Simulation summary

rhombohedral IrCoSi4 (R-3m, No. 166)
functional: MACE-MPA-0 (machine-learned potential)
remark: without LO-TO splitting
highest optical phonon frequency at Γ: 355 cm^-1

tetragonal CuIn2BiSe2 (I-4m2, No. 119)
functional: MACE-MPA-0 (machine-learned potential)
remark: without LO-TO splitting
highest optical phonon frequency at Γ: 181 cm^-1

cubic Zn7Ni (Fm-3m, No. 225)
functional: SevenNet-0 (machine-learned potential)
remark: without LO-TO splitting
highest optical phonon frequency at Γ: 204 cm^-1

rhombohedral CuNbO3 (R-3, No. 148)
functional: PET-OMat-S (machine-learned potential)
remark: without LO-TO splitting
highest optical phonon frequency at Γ: 644 cm^-1

CsKZnPb (Ama2)
functional: DFT-PBEsol
remark: without LO-TO splitting
highest optical phonon frequency at Γ: 206 cm^-1

tetragonal CO2 (P4_2/mnm, No. 136), at 6 GPa
functional: rVV10
remark: without LO-TO splitting
highest optical phonon frequency at Γ: 2290 cm^-1
measured: CO2 (alpha-CO2 (cubic), Pa-3): highest zone-centre phonon 2344 cm⁻¹ (film, 65 K, infrared transmission spectroscopy)

hexagonal MgInB4 (P6/mmm, No. 191)
functional: DFT-PBEsol
remark: without LO-TO splitting
highest optical phonon frequency at Γ: 756 cm^-1

monoclinic Sc2PdSi2 (C2/m, No. 12)
functional: PET-OMAD-S (machine-learned potential)
remark: without LO-TO splitting
highest optical phonon frequency at Γ: 435 cm^-1

tetragonal ordered MnAl0.5Ga0.5 (P4/mmm, No. 123)
functional: SevenNet-l3i5 (machine-learned potential)
remark: without LO-TO splitting
highest optical phonon frequency at Γ: 317 cm^-1

orthorhombic Ga4AlInN6 (Cmmm, No. 65)
functional: DFT-PBEsol
remark: without LO-TO splitting
highest optical phonon frequency at Γ: 674 cm^-1

cubic MnRuFeAl (F-43m, No. 216)
functional: DFT-PBEsol
remark: not the ground state; without LO-TO splitting
highest optical phonon frequency at Γ: 363 cm^-1

triclinic C6H28N6S6Sn2 (P-1, No. 2)
functional: DFT-r2SCAN
remark: without LO-TO splitting
highest optical phonon frequency at Γ: 3448 cm^-1

tetragonal Ti5MoCo4 (P4/mmm, No. 123)
functional: SevenNet-0 (machine-learned potential)
remark: without LO-TO splitting
highest optical phonon frequency at Γ: 233 cm^-1

monoclinic C4Se6 (P2_1/c, No. 14)
functional: rVV10
remark: without LO-TO splitting
highest optical phonon frequency at Γ: 1409 cm^-1

ordered BiOCl0.5Br0.5, freestanding sheet, +1% biaxial strain in its plane
functional: SevenNet-l3i5+D3(BJ) (machine-learned potential)
remark: without LO-TO splitting
highest optical phonon frequency at Γ: 521 cm^-1

cubic SrMoSe3 (Pm-3m, No. 221)
functional: DFT-HSE06
remark: without LO-TO splitting
highest optical phonon frequency at Γ: 226 cm^-1

orthorhombic Cs2AgCl (Cmcm, No. 63)
functional: DFT-r2SCAN
remark: without LO-TO splitting
highest optical phonon frequency at Γ: 128 cm^-1

tetragonal ordered Mg0.4Hg0.2Zn0.4S (I-4m2, No. 119)
functional: PET-OMat-S+D3(BJ) (machine-learned potential)
remark: without LO-TO splitting
highest optical phonon frequency at Γ: 397 cm^-1

Zr2CoRh (Cmmm)
functional: MACE-MPA-0 (machine-learned potential)
remark: without LO-TO splitting
highest optical phonon frequency at Γ: 206 cm^-1

tetragonal SrWNiAs2 (I-4m2, No. 119)
functional: DFT-r2SCAN
remark: without LO-TO splitting
highest optical phonon frequency at Γ: 267 cm^-1

rhombohedral Sr3Bi2Te6 (R-3m, No. 166)
functional: MACE-MPA-0+D3(BJ) (machine-learned potential)
remark: without LO-TO splitting
highest optical phonon frequency at Γ: 159 cm^-1

orthorhombic PbHg3STe3 (Pmm2, No. 25)
functional: DFT-PBEsol
remark: without LO-TO splitting
highest optical phonon frequency at Γ: 214 cm^-1

tetragonal CsMg4PAs2 (P4/mmm, No. 123)
functional: AM05
remark: without LO-TO splitting
highest optical phonon frequency at Γ: 317 cm^-1

ZrGeO4 (Pmmm)
functional: SevenNet-0 (machine-learned potential)
remark: without LO-TO splitting
highest optical phonon frequency at Γ: 846 cm^-1
measured: ZrGeO4 (I41/a): highest zone-centre phonon 802 cm⁻¹ (powder, Raman spectroscopy)

HfZrS3Se (Pm)
functional: vdW-DF2
remark: without LO-TO splitting
highest optical phonon frequency at Γ: 296 cm^-1

tetragonal NbRhNi2 (P4/mmm, No. 123)
functional: PET-OMat-S (machine-learned potential)
remark: without LO-TO splitting
highest optical phonon frequency at Γ: 238 cm^-1

tetragonal MnFeAu4Ga2 (P4/mmm, No. 123)
functional: DFT-PBEsol
remark: without LO-TO splitting
highest optical phonon frequency at Γ: 199 cm^-1

orthorhombic K2FeSe2 (Ibam, No. 72)
functional: DFT-PBEsol
remark: without LO-TO splitting
highest optical phonon frequency at Γ: 243 cm^-1

tetragonal Zr2CoNiBi2 (P-4m2, No. 115)
functional: DFT-PBEsol
remark: without LO-TO splitting
highest optical phonon frequency at Γ: 218 cm^-1

Ni3Ag2Cu2 (C2/m)
functional: EAM (force field)
remark: without LO-TO splitting
highest optical phonon frequency at Γ: 222 cm^-1

tetragonal LiInTe2 (I-42d, No. 122), on the lattice of LiGaTe2
functional: DFT-PBEsol
remark: without LO-TO splitting
highest optical phonon frequency at Γ: 388 cm^-1

cubic TiCo4Ni (F-43m, No. 216)
functional: DFT-PBEsol
remark: without LO-TO splitting
highest optical phonon frequency at Γ: 420 cm^-1